| compound | symmetry | system | experiment | functional | remark | atomic volume [Å³ per atom] |
|---|---|---|---|---|---|---|
| hexagonal yttrium monoaluminate | P6₃/mmc, no. 194 | -2.4% uniaxial strain along [1-100] | unstrained YAlO3 (P63/mmc): volume = 12.34 Å³/atom (diffraction) | MACE-MPA-0+D3(BJ) (machine-learned potential) | - | 11.8 |
| K₂TaBiO₆ | Amm2, no. 38 | - | - | DFT (r2SCAN) | - | 13.7 |
| ZrSnSe₄ | Cmmm, no. 65 | - | - | DFT (r2SCAN) | - | 27.1 |
| TaSbO₅ | P2/m, no. 10 | - | - | MACE-MPA-0 (machine-learned potential) | doubtful | 14.3 |
| L12 TiZn₃ | Pm3̄m, no. 221 | - | volume = 15.20 Å³/atom (diffraction) | DFT-PBEsol | - | 14.4 |
| 3C-carborundum | F4̄3m, no. 216 | - | volume = 10.35 Å³/atom (diffraction) | MEAM (force field) | - | 10.4 |
| InGaZnO4 | R3m | +1% biaxial strain in the (0001) plane | - | DFT-PBEsol | - | 11.8 |
| Au₅Ag₆Al₃ | P3m1, no. 156 | - | - | SevenNet-0 (machine-learned potential) | - | 17.7 |
| MgZnTe2 | P-4m2 | - | - | DFT-PBE | - | 32.0 |
| MoReSe₄ | P6̄m2, no. 187 | - | - | DFT (LDA) | doubtful | 19.0 |
| SrBaO₂ | R3̄m, no. 166 | at 4 GPa | - | rigid-ion Morse (force field) | - | 17.8 |
| La₂ScAlO₆ | P4/mmm, no. 123 | - | - | PET-OMat-S (machine-learned potential) | - | 12.3 |